DFT results

[DFT-PBE] trigonal Cu1 O2 Zn1 (P3m1, trigonal) (remark: doubtful): electronic DOS in a window of about ±0.4 eV centered on the Fermi energy = 0.707 states/eV per atom
[PET-OMat-S (machine-learned potential)] tetragonal Fe4 Ni2 Pd1 Pt1 (P4/mmm, tetragonal), 2:2 superlattice: formation energy = -0.1 eV/atom
[PET-OMat-S (machine-learned potential)] rhombohedral Ni3 S1 Se1 (R3, rhombohedral), 1:1 superlattice: polycrystalline shear modulus in the Voigt-Reuss-Hill approximation = 46.58 GPa, Young's modulus (Voigt–Reuss–Hill average) = 123.4 GPa, highest Gamma-point phonon wavenumber of the calculated cell = 313.7 cm⁻¹, Hill-averaged Poisson ratio = 0.325, longitudinal wave velocity of the polycrystalline aggregate = 5.168 km/s, S-wave velocity of the polycrystalline material = 2.634 km/s
[rev-vdW-DF2] monoclinic Hf2 S2 Se1 Te1 (P2/m, monoclinic), 2:2 superlattice: formation energy = -1.4 eV/atom
[HSEsol] ZrS2 (zirconium(IV) sulfide), free-standing 2D crystal, bilayer, 180° twist, S on top of S: calculated electronic band gap = 1.7 eV
[PET-OMat-S (machine-learned potential)] monoclinic Cd2 Hg2 S3 Se3 Zn2 (Pm, monoclinic), 1:1 superlattice: average volume per atom = 26 Å3/atom
[DFT-PBE] orthorhombic Ge2 Nb1 Si2 Ta1 Ti2 (Pmm2, orthorhombic), 2:2 superlattice: calculated electronic band gap = 0.0 eV
[optB88-vdW] Se1 Te1 W1, free-standing 2D crystal (remark: doubtful): ionization potential = 5.5 eV
[DFT-PBE] tetragonal As1 Ga1 In1 P1 (P-4m2, tetragonal), 2:2 superlattice: mass density = 4.820 g/cc, mean nearest-neighbor separation = 2.503 Å, a = 4.127 Å, c-axis lattice parameter = 11.75 Å, Ga–neighbour distance averaged over the 4 closest atoms = 2.470 Å, In–neighbour distance averaged over the 4 closest atoms = 2.600 Å
[DFT (LDA)] monoclinic Ag1 Au1 Co4 Zn2 (P2/m, monoclinic), 1:1 superlattice: Au–neighbour distance averaged over the 12 closest atoms = 2.615 Å, Ag–neighbour distance averaged over the 12 closest atoms = 2.613 Å
[GFN1-xTB (tight binding)] trigonal Al1 Ga1 P2 (P3m1, trigonal), 3:3 superlattice: average volume per atom = 22 Å3/atom
[DFT-PBE] CuPt-ordered GaAlAs2: effective mass of electrons = 0.05 m₀
[DFT-PBE] stannite copper manganese tin selenide (I-42m, tetragonal): magnetic moment = 0.6 μB/atom
[PET-OMAD-S (machine-learned potential)] rhombohedral Li1 Na1 Nb2 O6 (R3, rhombohedral), 2:2 superlattice: average volume per atom = 11 Å3/atom
[DFT (LDA)] zirconium carbosulfide MAX phase (P6_3/mmc, hexagonal): average volume per atom = 15 Å3/atom [measured: volume = 15.12 Å³/atom (diffraction)]
[DFT-r2SCAN] Ti2TaNbCu2Ru2 (Pmmm), 1 + 1 superlattice: Cu–neighbour distance averaged over the 8 closest atoms = 2.689 Å